DFT results

We ran PBEsol on BeH2 in P3_121 (remark: without LO-TO splitting) and found that its highest zone-center phonon frequency is 2039 cm⁻¹.
We ran r2SCAN on IrRhAg2 in P3m1 and found that its lowest optical phonon at the zone centre (negative if imaginary) is 53.30 cm⁻¹.
When Rb in Im-3m is calculated with PBEsol, the volume is 86.5 Å³ per atom. In the lab, it shows a volume of 88.70 Å³/atom (90 K, diffraction).
We ran PET-OMAD-S (machine-learned potential) on monteponite (CdO) (under an applied pressure of 8 GPa) and found that its bulk modulus is 180 GPa. Experiment gives CdO (halite, Fm-3m) at ambient pressure a bulk modulus of 148 GPa (static compression).
When 4H-ZnS in P63mc (started as P63mc) is calculated with PBEsol, the transverse speed of sound in a polycrystal is 2.861 km/s and the elastic Debye temperature is 355.6 K. Experiment gives ZnS (sphalerite, F-43m) a transverse speed of sound of 2.56 km/s (mean value for mineral). Experiment gives ZnS (zincblende, F-43m) a Debye temperature of 315 K.
When B19 WIr (+0.75% biaxial strain parallel to (001)) is calculated with PBEsol, the volume is 14.9 Å³ per atom. In the lab, unstrained WIr (Pmma) shows a volume of 14.78 Å³/atom (diffraction).
When ordered Sc0.5In0.5N in P4/mmm (applied [001]–[110] shear of +5.4%) is calculated with PET-OMAD-S (machine-learned potential), the energy relative to the unstrained cell is 13.22 meV/atom and the shear stress is 6.603 GPa.
We ran PBEsol on cubic Laves phase LuAl2 in Fd-3m and found that its volume is 18.8 Å³ per atom.
We ran PBE+D4 on NaCl and found that its volume is 22.8 Å³ per atom. When it is measured, the volume is 22.19 Å³/atom (diffraction).
We ran PBEsol on In2AlN3 in I-4m2 (ε_[001] = +1.2%, uniaxial) and found that its volume is 13.7 Å³ per atom.
We ran PBEsol on TaVCN in P3m1 (on the lattice of TaNbCN) and found that its net magnetic moment is 0.22 μB per atom.
We ran PBEsol on rocksalt PbS (under an applied pressure of 3 GPa) and found that its volume is 24.5 Å³ per atom. When PbS (Fm-3m) at ambient pressure is measured, the volume is 25.86 Å³/atom (120 K, diffraction).